Simulation summary

Calculations on the (101̄0) ScCuGe surface (space group P6̄2m) (slab thickness = 11.1 Å) with vdW-DF (remark: doubtful) yield an E_vac − EF of 2.8 eV. With TASK, we obtain for the (100) K₂MgH₄ surface (space group I4/mmm) (slab thickness = 10.0 Å) (remark: doubtful: the result may have an error that comes from the set-up or the analysis) a theoretical minimum direct band gap of 3.654 eV. Calculations on a neutral Al vacancy (site 2 of 3) in In₃Al₃N₄P₂ (space group P1) (24-atom supercell, elemental reference states) with LAK (remark: doubtful: it includes the strain energy of another functional's geometry) yield a formation enthalpy of 3.2 eV. Calculations on a neutral Ge vacancy (next to 3 Si and 1 Sn) in Si₇Ge₃Sn₄ (space group P1) (28-atom supercell, elemental reference states) with r²SCAN (remark: doubtful: a label or description may not fit the structure that was computed) yield a formation enthalpy of 1.3 eV. With AM05, we obtain for As replacing O (site 2 of 2) in BeH₂O₂ (space group P2₁2₁2₁) (site fraction 1/16) (remark: doubtful: the result may have an error that comes from the set-up or the analysis) a largest local spin magnetic moment μ_spin of 0.372 μ_B. With HSE06, we obtain for the (112̄0) TiTa₂NbMo₄ surface (space group R3̄m) (slab thickness = 9.0 Å) an E_vac − EF of 4.7 eV. With r2SCAN-L, we obtain for a neutral S vacancy in AgFeS2 (space group I-42d) (40-atom cell, from the pure elements) (remark: doubtful: it includes the strain energy of another functional's geometry) a formation enthalpy of 2.6 eV. With N12-SX, we obtain for a neutral Se vacancy (site 2 of 3) in CsAgPSe₃ (space group P2₁/c) (24-atom host supercell) a theoretical widest band gap in the vicinity of the Fermi level of 2.650 eV and a theoretical E_LUMO − E_HOMO of 2.650 eV. In experiments on undoped CsAgPSe3 (P21/c), the band gap is 2.55 eV (powder, 295 K, diffuse reflectance). Calculations on the (100) Fe₂NiAs surface (space group I4̄) (slab thickness = 9.1 Å) with PET-OMat-S (machine-learned potential) yield a surface energy σ of 1.3 J m⁻². With optB88-vdW, we obtain for Pb replacing Ag in AgAl₆ (space group R3̄m) (site fraction 1/4) a substitutional energy of 1.5 eV. With r²SCAN, we obtain for Fe substituting for Co in CaCo2BP (space group I4mm) (1 in 10) an average DOS within approximately ±0.4 eV of the Fermi level of 0.403 states/eV per atom. With DSH, we obtain for scheelite-type hafnium germanate a theoretical widest band gap in the vicinity of the Fermi level of 7.432 eV and a theoretical E_LUMO − E_HOMO of 7.432 eV. With HSE06, we obtain for the (110) surface of Sr2ZnPAs (space group Cmc21) (12.2 Å film) an E_vac − E_CBM of 1.7 eV. Calculations on a neutral Mo-on-Cr antisite in Mo3Cr (space group Pm-3n) (32-atom cell, Mo-rich) with SevenNet-0 (machine-learned potential) yield a formation enthalpy of -0.1 eV. With r²SCAN, we obtain for the (100) Sr₂Fe₂OSe₂F₂ surface (space group I4/mmm) (slab thickness = 4.0 Å) an E_vac − E_CBM of 4.1 eV. With MACE-MPA-0 (machine-learned potential), we obtain for Ti₄CoNiAl₅ (space group Pm) a heat of formation of -0.4 eV/atom. Calculations on the (101̄0) ScAgSe₂ surface (space group P3̄m1) (slab thickness = 10.0 Å) with HSE06 yield an E_vac − E_CBM of 4.2 eV. With r²SCAN, we obtain for a neutral P vacancy (site 2 of 4) in InGaPAs (space group R3m) (48-atom cell, from the pure elements) a formation enthalpy of 2.7 eV. With LDA, we obtain for Bi replacing Te in CdI2-type titanium ditelluride (site fraction 1/18) (remark: doubtful: it includes the strain energy of another functional's geometry) a substitutional energy of 1.1 eV. With r²SCAN, we obtain for dipotassium disulfide (space group P6̄2m) a cell length a of 8.508 Å and a c of 5.840 Å. In experiments on KS (P-62m), a = 8.49, c = 5.84 Å (Na2O2 type, X-ray diffraction). With PET-MAD-S 1.6 (machine-learned potential), we obtain for the (112̄0) Cd₂STe surface (space group R3m) (slab thickness = 6.5 Å) a surface energy σ of 0.3 J m⁻². With MS1, we obtain for the (110) ScHfCo₂ surface (space group P4/mmm) (slab thickness = 8.8 Å) a net magnetic moment μ of 0.3 Bohr magnetons per atom. With r2SCAN+D3(BJ)-ATM+SOC, we obtain for Ge replacing As (next to 4 Al) in Ga₃Al₂As₃Sb₂ (space group C2) (site fraction 1/9) (remark: doubtful: it includes the strain energy of another functional's geometry) a substitutional energy of 1.7 eV. With r2SCAN+D3(BJ), we obtain for the (112̄0) RhPt₂Zn surface (space group R3̄m) (slab thickness = 9.6 Å) (remark: doubtful: it includes the strain energy of another functional's geometry) a surface energy σ of 2.5 J m⁻². With r²SCAN, we obtain for Se replacing S in KCrS₂O₈ (space group P3̄) (site fraction 1/6) a cell spin magnetic moment of 9 μ_B and a largest local spin magnetic moment μ_spin of 2.560 μ_B. With Stillinger-Weber (force field), we obtain for CdHg₂STe₂ (space group Cmc2₁) a minimum optical phonon frequency ω_min at the Γ point (imaginary modes negative) of 46.11 cm⁻¹. Calculations on the (010) Fe₅Ni surface (space group C2/m) (slab thickness = 14.6 Å) with HSE03 (remark: not the ground state) yield a net magnetic moment μ of 2.6 Bohr magnetons per atom. With PBEsol, we obtain for Ti₃AgTe₆ (space group R3̄) a heat of formation of -0.6 eV/atom. With r2SCAN+D3(BJ), we obtain for a sheet of CuTeSeCl (space group P21/c) (1 layer) a CBM effective mass of 1.46 m₀. Calculations on CuAu₅Ag₂In₆Sn₂ (space group Fmm2) with PET-MAD-S 1.6 (machine-learned potential) yield a heat of formation of -0.1 eV/atom. Calculations on a neutral Pd vacancy (site 5 of 5) in Pd₁₂AuIn₃ (space group P4/mmm) (32-atom host supercell) with PBEsol yield an average DOS within approximately ±0.4 eV of the Fermi level of 0.783 states/eV per atom. Calculations on the (010) Cu₂SnTe₃ surface (space group Imm2) (slab thickness = 19.3 Å) with PBEsol yield an E_vac − EF of 4.5 eV.